Simulation summary

| Formula | Symmetry | Case | Theory | Remark | Result | experiment |
|---|---|---|---|---|---|---|
| Cu4 Na1 O12 Te2 Tl3 | C2/m | In_Tl center (site 2 of 2), sublattice concentration 1/6 | DFT (r2SCAN) | not the ground state | theoretical largest eigenvalue gap in the neighborhood of the Fermi level 0.448 eV; theoretical ε(lowest unoccupied) − ε(highest occupied) 0.448 eV | - |
| Al1 N4 Sc3 | P2/m | neutral Sc_Al center, supercell of 32 atoms | hybrid DFT (HSE06) | - | theoretical largest eigenvalue gap in the neighborhood of the Fermi level 1.174 eV; theoretical ε(lowest unoccupied) − ε(highest occupied) 1.174 eV | - |
| chalcopyrite ZnGeAs2 | - | - | HSE12s | - | theoretical largest eigenvalue gap in the neighborhood of the Fermi level 1.123 eV; theoretical ε(lowest unoccupied) − ε(highest occupied) 1.123 eV | band gap 1.15 eV (chalcopyrite, at Γ) |
| Au1 Bi1 Cs2 | Cmcm | neutral v_Cs center, supercell of 32 atoms | PBEsol0 | - | theoretical largest eigenvalue gap in the neighborhood of the Fermi level 1.188 eV; M_tot per cell 1 μ_B; largest on-site spin moment 0.129 μ_B | - |
| chalcopyrite AgInS2 | I-42d | Se substituting for Ag, 1 in 8 | DFT (r2SCAN) | - | theoretical largest eigenvalue gap in the neighborhood of the Fermi level 0.427 eV; theoretical ε(lowest unoccupied) − ε(highest occupied) 0.427 eV | undoped AgInS2 (I-42d): band gap 1.87 eV (300 K) |
| F6 K2 Pd1 | P-3m1 | - | hybrid DFT (HSE06) | - | theoretical largest eigenvalue gap in the neighborhood of the Fermi level 4.560 eV; theoretical ε(lowest unoccupied) − ε(highest occupied) 4.560 eV | - |
| V2O5 | Fdd2 | - | HSEsol | - | theoretical largest eigenvalue gap in the neighborhood of the Fermi level 4.304 eV; theoretical ε(lowest unoccupied) − ε(highest occupied) 4.304 eV | V2O5 (Pmmn): band gap 2.06 eV (powder, diffuse reflectance) |
| Al1 As3 Ga1 In1 | C2 | neutral In_Ga center (site 1 of 2), supercell of 36 atoms | DFT (r2SCAN) | - | theoretical largest eigenvalue gap in the neighborhood of the Fermi level 1.065 eV; theoretical ε(lowest unoccupied) − ε(highest occupied) 1.065 eV | - |
| BaTeO4 | P21/c | Se substituting for O (site 3 of 4), 1 in 32 | DFT (r2SCAN) | doubtful: the cell isn't fully relaxed | theoretical largest eigenvalue gap in the neighborhood of the Fermi level 2.668 eV; theoretical ε(lowest unoccupied) − ε(highest occupied) 2.668 eV | - |
| Ga4PAs2Sb | Pm | Si substituting for As (site 1 of 2), 1 in 8 | hybrid DFT (HSE06) | - | theoretical largest eigenvalue gap in the neighborhood of the Fermi level 0.535 eV; theoretical ε(lowest unoccupied) − ε(highest occupied) 0.000 eV | - |
| Na2AgAsS4 | I-4 | neutral Na-on-Ag antisite, 32-atom cell | DFT (PBEsol) | - | theoretical largest eigenvalue gap in the neighborhood of the Fermi level 1.130 eV; theoretical ε(lowest unoccupied) − ε(highest occupied) 1.130 eV | - |
| Y2O2BrI | P4mm | neutral I-on-Br antisite, 48-atom cell | r²SCAN+D3(BJ) | - | theoretical largest eigenvalue gap in the neighborhood of the Fermi level 4.001 eV; theoretical ε(lowest unoccupied) − ε(highest occupied) 4.001 eV | - |